Simulation summary

hexagonal perovskite barium nickel trioxide, biaxial ε$_{∥}$ = -1%, (0001) plane; DFT-PBEsol; volume 12.7 Å³/atom [measured: unstrained BaNiO3 (P63/mmc): volume = 13.20 Å³/atom (diffraction)]
In$_{5}$GaP$_{6}$ (space group P3m1); DFT-r2SCAN; volume 24.8 Å³/atom
Ce$_{2}$Zn$_{17}$ (space group R$\bar{3}$m); DFT-PBEsol; volume 15.6 Å³/atom [measured: volume = 16.68 Å³/atom (diffraction)]
CaWO4 (space group I41/a), -1.5% uniaxial strain along [001]; MACE-MPA-0 (machine-learned potential); volume 13.6 Å³/atom [measured: unstrained CaWO4 (I41/a): volume = 13.02 Å³/atom (298 K, diffraction)]
Ir$_{3}$Pd (space group Pmmn); DFT-HSE06; volume 14.2 Å³/atom
Hg$_{3}$Ag (space group Pmm2); SevenNet-l3i5 (machine-learned potential) (remark: doubtful: it relaxed to a cell whose proportions differ from the given one's by over 8%); volume 24.2 Å³/atom
BaPbSn$_{2}$O$_{6}$ (space group Pmm2), biaxial ε$_{∥}$ = -3%, (010) plane; DFT-r2SCAN; volume 13.4 Å³/atom
Ga$_{2}$B$_{2}$N$_{3}$Sb (space group R3m); DFT-r2SCAN; volume 11.8 Å³/atom
InAl3N4 (space group R3m); PET-OMAD-S (machine-learned potential); volume 11.7 Å³/atom
MoMn$_{2}$B$_{4}$ (space group Immm); DFT-r2SCAN; volume 8.6 Å³/atom
Al$_{3}$MoC$_{4}$ (space group R$\bar{3}$m); PET-MAD-S 1.6 (machine-learned potential); volume 9.7 Å³/atom
LaSm$_{3}$N$_{4}$ (space group Pm$\bar{3}$m), [110] axis strained uniaxially by -3.6%; PET-OMat-S (machine-learned potential); volume 16.6 Å³/atom
Sc$_{5}$In$_{2}$N$_{7}$ (space group C2/m), C2/m-ordered, unlike-pair fraction 38%; PET-OMAD-S (machine-learned potential); volume 11.5 Å³/atom
RuCoNiCu$_{2}$Al$_{5}$ (space group Amm2), [001] axis strained uniaxially by -3.6%; DFT-PBEsol; volume 12.2 Å³/atom
anti-ThCr2Si2-type Gd$_{2}$BiO$_{2}$; PET-OMat-S (machine-learned potential); volume 21.4 Å³/atom
SrOsF$_{6}$ (space group R$\bar{3}$); DFT-HSE06; volume 13.5 Å³/atom
Pb$_{2}$NiO$_{3}$F (space group P4/nmm); DFT-r2SCAN; volume 13.9 Å³/atom
Sc$_{5}$Ge$_{3}$ (space group P6$_{3}$/mcm); DFT-r2SCAN; volume 20.2 Å³/atom
Tl$_{2}$MnSnTe$_{4}$ (space group I$\bar{4}$2m); DFT-PBEsol; volume 30.1 Å³/atom [measured: volume = 31.72 Å³/atom (175 K, diffraction)]
In4ZrTe4 (space group P-1); DFT-PBEsol; volume 29.9 Å³/atom
2H-ScCuO$_{2}$ (space group P6$_{3}$/mmc); AM05; volume 12.7 Å³/atom [measured: volume = 12.78 Å³/atom (11 K, diffraction)]
MnZn$_{4}$Cd$_{2}$ (space group I4/mmm); MACE-MPA-0 (machine-learned potential) (remark: not the ground state); volume 17.9 Å³/atom
Rb$_{2}$PdF$_{3}$Cl (space group Amm2); DFT-r2SCAN; volume 22.4 Å³/atom
Ni$_{9}$ZnSb$_{2}$ (space group P4/mmm); DFT-r2SCAN; volume 12.0 Å³/atom
TaMn$_{4}$Mo$_{5}$ (space group P4/mmm); PET-OMat-S (machine-learned potential); volume 14.2 Å³/atom
RhBiSe (space group P2$_{1}$3), biaxial ε$_{∥}$ = +1%, (111) plane; SevenNet-l3i5 (machine-learned potential); volume 21.9 Å³/atom
Nb5Pb (space group Cmmm); optB88-vdW; volume 19.4 Å³/atom
CeNi (space group R$\bar{3}$m); OFR2; volume 17.1 Å³/atom
MgCdBe$_{2}$Se$_{4}$ (space group P3m1); DFT-PBEsol; volume 21.7 Å³/atom
Cd$_{3}$STe$_{2}$ (space group Imm2), biaxial ε$_{∥}$ = -1%, (001) plane; DFT-r2SCAN; volume 31.5 Å³/atom
LaCuF$_{6}$ (space group R$\bar{3}$); DFT-r2SCAN; volume 14.3 Å³/atom
Lu$_{4}$Sn$_{3}$GeO$_{14}$ (space group R$\bar{3}$m); DFT-r2SCAN; volume 12.1 Å³/atom